Computed values

[rVV10] SbP3O4F4 (space group P1, No. 1) (remark: without LO-TO splitting): top optical phonon = 915 cm⁻¹
[r2SCAN] Li2TaBiO6 (space group R3, No. 146), +1.5% equibiaxial strain in (0001) (remark: without LO-TO splitting): top optical phonon = 783 cm⁻¹
[HSE06] Ta2Si (space group P-3m1), -3% biaxial strain in the (10-10) plane, other dimensions held (remark: without LO-TO splitting): top optical phonon = 477 cm⁻¹
[optB88-vdW] NaSrInF6 (space group P312, No. 149) (remark: without LO-TO splitting): top optical phonon = 470 cm⁻¹
[PBEsol] MgZn4Se2Te3 (space group R3m, No. 160) (remark: without LO-TO splitting): top optical phonon = 301 cm⁻¹
[PBEsol] Rb (space group Fddd) (remark: without LO-TO splitting): top optical phonon = 52 cm⁻¹
[PBEsol] Bi5SbWO12 (space group P1), +4.5% biaxial strain in the (010) plane, other dimensions held (remark: without LO-TO splitting): top optical phonon = 795 cm⁻¹
[rVV10] Ge2MnSe4 (space group R-3m, No. 166), external pressure of 3 GPa (remark: without LO-TO splitting): top optical phonon = 268 cm⁻¹
[r2SCAN] SrCaIr4Ge4 (space group Cmmm, No. 65), +1.5% equibiaxial strain in (001) (remark: without LO-TO splitting): top optical phonon = 248 cm⁻¹
[r²SCAN+D4] Mg2Zn2STe3 (space group Pmm2, No. 25), uniaxial strain ∥ [100]: +3% (remark: without LO-TO splitting): top optical phonon = 345 cm⁻¹
[r2SCAN] Ag3SeF2 (space group Immm) (remark: without LO-TO splitting): top optical phonon = 244 cm⁻¹
[PBEsol] Sc6YN7 (space group I4/mmm, No. 139) (remark: without LO-TO splitting): top optical phonon = 624 cm⁻¹
[PBEsol] Sr2ZnCdO2Se2 (space group Cm, No. 8) (remark: without LO-TO splitting): top optical phonon = 503 cm⁻¹
[HSE06] NaCu2AsTe4 (space group I-42m, No. 121) (remark: without LO-TO splitting): top optical phonon = 229 cm⁻¹
[LDA] BiSe (space group Fm-3m, No. 225) (remark: without LO-TO splitting): top optical phonon = 112 cm⁻¹ [measured: BiSe (P-3m1): highest zone-centre phonon = 156 cm⁻¹ (single crystal, Raman at room temperature)]
[SevenNet-0 (machine-learned potential)] Lu2IrNi3 (space group R-3m) (remark: without LO-TO splitting): top optical phonon = 242 cm⁻¹
[PBEsol] CsMgAs (space group P4/nmm, No. 129) (remark: without LO-TO splitting): top optical phonon = 283 cm⁻¹
[r2SCAN] HfTi2AlB (space group P4/mmm, No. 123) (remark: without LO-TO splitting): top optical phonon = 695 cm⁻¹
[MACE-MPA-0 (machine-learned potential)] AuIn2 (space group Fm-3m, No. 225) (remark: without LO-TO splitting): top optical phonon = 108 cm⁻¹
[PBEsol] LiZnP (space group P63mc, No. 186) (remark: without LO-TO splitting): top optical phonon = 347 cm⁻¹ [measured: LiZnP (F-43m): highest zone-centre phonon = 363 cm⁻¹ (Raman scattering)]
[PET-OMAD-S (machine-learned potential)] Ga2Sb4N3As3 (space group Pmm2) (remark: without LO-TO splitting): top optical phonon = 474 cm⁻¹
[r2SCAN] rock-salt TiC (space group Fm-3m, No. 225) (remark: without LO-TO splitting): top optical phonon = 509 cm⁻¹
[MACE-MPA-0+D3(BJ) (machine-learned potential)] BaB2HfO6 (space group R-3, No. 148), ε = +2% along [11-20], all other strain components zero (remark: without LO-TO splitting): top optical phonon = 1189 cm⁻¹
[HSE06] TaGe2 (space group P6222, No. 180) (remark: without LO-TO splitting): top optical phonon = 256 cm⁻¹